WSTe in R3m
functional: HSE06+D3(BJ)
calculated minimum direct energy gap: 2.021 eV

digallium pentatelluride in I4/m, uniaxially strained by -1.2% along [001]
functional: DD-r2SCANH+SOC
calculated energy band gap: 1.58 eV
observed: Ga2Te5 (I4/m): smallest direct gap 1.36 eV (film, optical absorption corrected for scattering)

Ba5Te3SSe in Cm, applied [001]–[010] shear of +1.8%
functional: HSE06
average nearest-neighbor distance: 3.334 Å
shortest Ba nearest-neighbour distance: 3.242 Å
d_max from Ba to its first coordination shell: 3.541 Å

trigonal barium disilicide, at 6 gigapascals
functional: PBEsol
in-plane ρλ product: 15.51 10⁻¹⁶ Ω m²
(ρλ)_c: 24.07 10⁻¹⁶ Ω m²

CdZn5SSe5 in Pm
functional: PBEsol
CBM effective mass: 0.10 m₀

InAl4P4Sb in R3m, +3% uniaxial strain along [11-20], other dimensions held
functional: M08-HX
calculated minimum direct energy gap: 3.524 eV

MoPt2Se4Te2 in C2/m
functional: optPBE-vdW
magnetization M: 0.25 μ_B/atom

TaNb2Si6 in C222
functional: r2SCAN
ρ(300 K): 31.1 μΩ·cm

Ga4NPAs2 in Amm2
functional: PBEsol
electronic density of states near the Fermi level (within about 0.2 eV): 0.112 states/eV per atom

L12 Pd3Cu
functional: PBEsol+SOC
electronic density of states near the Fermi level (within about 0.2 eV): 1.008 states/eV per atom

TiNiIn5 in P4/mmm
functional: PET-OMat-S (machine-learned potential)
isotropic shear modulus μ (Hill approximation): 21.72 GPa
Hill-averaged Young's modulus: 59.01 GPa
stiffness matrix element C11: 99.01 GPa
stiffness matrix element C12: 47.40 GPa
stiffness matrix element C13: 56.03 GPa
stiffness matrix element C33: 112.3 GPa

Cs2PdS2 in Immm
functional: mBEEF
E_f: -1.03 eV per atom